Ga<sub>4</sub>AsP<sub>3</sub> in P-43m, cubic
functional: r2SCAN+rVV10
formation energy: -0.5 eV per atom

GdSc<sub>22</sub>TiTe<sub>12</sub>S<sub>24</sub> in Pm, monoclinic
functional: r2SCAN+rVV10
shear modulus: 33 GPa
Young's modulus: 83 GPa

Zn2SiO4 in I-42d
functional: r²SCAN
volume: 11 Å³ per atom
measured: Zn2SiO4 (R-3): volume = 12.52 Å³/atom (diffraction)

CuGa3P2S2 in P-4m2
functional: r²SCAN
density: 4.26 g/cm³
energy above competing phases: 15 meV/atom
cohesive energy: 3.74 eV/atom

Li2NdCuOSeS in Pmmn
functional: r2SCAN+rVV10
density: 5.07 g/cm³
energy above competing phases: 30 meV/atom

GeS<sub>2</sub> in I-42d, tetragonal
functional: DD-r2SCANH with spin-orbit coupling
theoretical band gap: 4.2 eV
measured: GeS2 (phase not stated): band gap = 3.4 eV

Nb<sub>8</sub>AsS in P4mm, tetragonal
functional: r²SCAN
volume: 18 Å³ per atom

CaMgAlPN<sub>4</sub> in Pc, monoclinic, (1 1 0) surface
functional: r²SCAN
remark: may be polar
surface energy: 1.4 J/m²

Ge2TeSe3 in C2
functional: r2SCAN+rVV10
net magnetic moment: 0.0 μB per atom

SrBiAlTiO<sub>6</sub> in R3, rhombohedral, (01-12) surface
functional: r²SCAN
surface energy: 1.1 J/m²

SrLaScGeO<sub>6</sub> in R3, rhombohedral
functional: r²SCAN
volume: 12 Å³ per atom

potassium fluoride K<sub>4</sub>F<sub>3</sub> in R-3m, rhombohedral
functional: r²SCAN
formation energy: -2.5 eV per atom